Computed values

YTlNi$_6$O$_8$ in No. 200; PBE+U; net spin moment: 0.59 μB/atom
α-cobaltous sulfate, biaxially strained by +2.4% in the (100) plane, cell otherwise fixed; DFT (PBE); net spin moment: 0.50 μB/atom
L10 NiFe in P4/mmm; WC; net spin moment: 1.62 μB/atom; vs observed: NiFe (alloy, Fm-3m): saturation moment per atom 1.64 μB (magnetic induction)
HfZrMo2O8 in P2/m; DFT (PBE); net spin moment: 0.33 μB/atom
MnS in R-3m, +3.6% biaxial strain in the (0001) plane; MS2; net spin moment: 0.00 μB/atom
LiCrPBr in No. 156; rSCAN; net spin moment: 0.75 μB/atom
Mn$_2$Sb$_2$Te$_5$ in No. 164, antiferromagnetic order between adjacent (10$\bar{1}$1) planes; rev-vdW-DF2; net spin moment: 0.00 μB/atom
Mo2Co21B6 in Fm-3m; DFT (PBE); net spin moment: 0.64 μB/atom
manganese diboride in No. 191, biaxially strained by -3.6% in the (11$\bar{2}$0) plane, cell otherwise fixed; r2SCAN meta-GGA (remark: not the ground state); net spin moment: 0.73 μB/atom; vs observed: unstrained MnB2 (AlB2 type, P6/mmm): saturation moment per atom 0.0833 μB (bulk magnetic measurements)
CoIr in No. 99; PW91; net spin moment: 0.80 μB/atom
Zn2InFeO5 in P63/mmc; PBE+U; net spin moment: 0.56 μB/atom
Mn$_2$NiO$_3$ in No. 164, uniaxial strain ε = -2.4% along [0001]; DFT (PBE) (remark: doubtful: the cells may differ in a second way, such as a distortion that only some of them made, so their differences needn't come from the stated change); net spin moment: 1.75 μB/atom
NbMo2ReS8 in P3m1, -1.5% biaxial strain in the (0001) plane; HSE06 hybrid DFT (remark: doubtful: the k-mesh, or the interpolation on it, may be too coarse); net spin moment: 0.12 μB/atom
hcp cobalt metal; WC; net spin moment: 1.55 μB/atom; vs observed: saturation moment per atom 1.72 μB (single crystal, Magnetization curves down to 2.4 K)
Hf$_3$V$_2$Se$_{10}$ in No. 164, (0001) in-plane biaxial strain of -3%; PBE+D3(BJ) (remark: doubtful); net spin moment: 0.14 μB/atom
VNiSi in F-43m, on the lattice of TaNiSi; DFT (PBEsol); net spin moment: 0.32 μB/atom